DFT results

Compound & Space group & System & Method & Remark & Result & experimental value \\
\hline
layered LiCoO2 & R-3m & - & RPBE & without LO-TO splitting & top zone-centre optical mode 558 1/cm & highest zone-centre phonon = 594 cm⁻¹ (powder, Raman mapping) \\
shandite-type Ni$_3$Sn$_2$S$_2$ & No. 166 & - & r²SCAN & - & mean atomic volume 16 Å3/atom & volume = 16.25 Å³/atom (diffraction) \\
zinc-blende ZnSe & No. 216 & -1% [001] uniaxial strain & Stillinger-Weber (force field) & - & mean atomic volume 23 Å3/atom & unstrained ZnSe (F-43m): volume = 22.55 Å³/atom (diffraction) \\
Ni3CuIn2 & P-6m2 & - & GGA-PBEsol & without LO-TO splitting & top zone-centre optical mode 277 1/cm & - \\
KSnAs & P63mc & - & GGA-PBEsol & - & mean atomic volume 31 Å3/atom & volume = 31.21 Å³/atom (diffraction) \\
SrIr2 & Fd-3m & +3% biaxial strain in the (001) plane & GGA-PBEsol & - & product of resistivity and electron mean free path along the c direction 11.66 10⁻¹⁶ Ω m²; elastic strain energy 21.21 meV per atom; mean in-plane stress (negative in compression) 6.033 GPa & - \\
2H-SiC & - & -1.2% [0001] uniaxial strain & GGA-PBEsol & - & min. optical phonon freq. at Γ (imag. as negative) 252.7 1/cm; average κ$_L$ at 300 K 530.4 W m⁻¹ K⁻¹; lattice contribution to the thermal conductivity normal to the c axis at 300 K 555.5 W m⁻¹ K⁻¹; phonon thermal conductivity along the c-axis at 300 K 480.0 W m⁻¹ K⁻¹; isotopically pure lattice thermal conductivity κ$_{pure}$ at 300 K, averaged over x, y and z 601.9 W m⁻¹ K⁻¹ & SiC (6H, P63mc): thermal conductivity = 4.9 W/(cm K) (single crystal, in the basal plane, 300 K, n-type, N impurity 1e17 per cm3, longitudinal heat flow); unstrained SiC (4H, P63mc): thermal conductivity = 345 W/(m K) (single crystal, along c, 300 K, semi-insulating); unstrained SiC (α, P63mc): thermal conductivity = 490 W/(m K) (300 K) \\
rock-salt LiBr & - & - & GGA-PBEsol & - & Hill-averaged shear modulus G$_H$ 19.13 GPa; Young's modulus (Voigt–Reuss–Hill average) 47.05 GPa; stiffness matrix element C11 52.97 GPa; stiffness matrix element C12 17.01 GPa; stiffness matrix element C44 19.94 GPa; largest normal-mode wavenumber at the simulation cell's Brillouin-zone center 205.9 1/cm & shear modulus = 15.02 GPa (NaCl structure, polycrystal, 298 K, Voigt-Reuss-Hill average of single-crystal constants, from single-crystal elastic constants), Young's modulus = 37.67 GPa (NaCl structure, polycrystal, 298 K, Voigt-Reuss-Hill average of single-crystal constants, from single-crystal elastic constants), C11 = 39.4 GPa (rocksalt), C12 = 18.8 GPa (rock salt, single crystal), C44 = 18.85 GPa (300 K) \\
Cu2SiO3 & Cmc21 & - & GGA-PBE & - & mean atomic volume 13 Å3/atom & - \\
Be2C & Fm-3m & +1.6% uniaxial strain along [111] & optB86b-vdW & - & mean atomic volume 7 Å3/atom & unstrained Be2C (Fm-3m): volume = 6.77 Å³/atom (diffraction) \\
ZB GaAs & - & - & PBE+D3(BJ) & - & calculated direct band gap 0.530 eV & band gap = 1.42 eV (zincblende, 298 K) \\
GaBP$_2$ & No. 156 & - & PET-OMat-S (machine-learned potential) & - & stiffness matrix element C44 68.47 GPa; Poisson's ratio (Hill) 0.208; Vickers hardness H$_V$ from an empirical formula 11.16 GPa; aggregate compressional wave velocity V$_P$ 7.370 km/s; transverse acoustic velocity v$_T$ in polycrystalline form 4.474 km/s; elastic Debye temperature θ$_D$ 583.9 K & - \\
rhombohedral Al$_4$C$_3$ & - & external pressure of 16 GPa & AM05 & - & mean atomic volume 11 Å3/atom & Al4C3 (R-3m) at ambient pressure: volume = 11.42 Å³/atom (diffraction) \\
ScB$_3$N$_4$ & No. 215 & - & r²SCAN & - & m$_e$* 0.49 m_0 & - \\
Ag$_2$InGe & No. 123 & - & GGA-PBEsol & - & formation energy from the elements 0.1 eV atom⁻¹ & - \\
half-Heusler TiPtSn & - & - & HSE & - & calculated direct band gap 2.287 eV & - \\